Simulation summary

[GGA-PBEsol] LaTaO4 (I41/a), at 10 GPa: effective mass of electrons = 1.74 m_0
[TPSS] SnIn4Au3 (P4mm, tetragonal) (remark: doubtful): D(E) averaged from about 0.2 eV below to about 0.2 eV above EF = 0.382 states/eV per atom
[r²SCAN] Sr2AlNbO6 (P4/mmm), +2% uniaxial strain along [001], other dimensions held: strain-induced change in total energy = 3.738 meV per atom, longitudinal stress in uniaxial tension (+) or compression (−) = 5.266 GPa
[MACE-MPA-0 (machine-learned potential)] cubic titanium trialuminide: compression modulus = 115 GPa [measured: TiAl3 (I4/mmm): bulk modulus 97 GPa (ultrasonic pulse echo)]